Experimentally, SrZn2N2 (P-3m1) has a band gap of 1.6 eV (powder). Calculations on SrZn2N2 (strontium zinc nitride) in P-3m1, no. 164 with HSE06 yield a theoretical band gap of 1.7 eV.
With derived from the RPA on the spins' coupling (on r2SCAN+U's orbitals), we obtain for Ca2MnF6 in P-3m1 (remark: too small to rank the orders) a lead of the best antiparallel order over parallel spins by the RPA of 3.6 meV per magnetic atom.
With r2SCAN+rVV10, we obtain for the (01-18) surface of BaSn3S4 in R-3m an ionization potential of 3.9 eV.
With r2SCAN, we obtain for Mn2Fe21B6 in Fm-3m (remark: the magnetic order is undecided) a net magnetic moment of 1.5 μB per atom.